How well do first-principles methods describe KNdPdO3 (C2/m)?

Volume. In the lab it is 15.45 Å³/atom (294 K, diffraction). Calculations give 15.32 Å³/atom with r2SCAN+U+rVV10, 15.61 Å³/atom with DFT-r2SCAN, 16.17 Å³/atom with DFT-PBE and 15.66 Å³/atom with DFT-HSE06.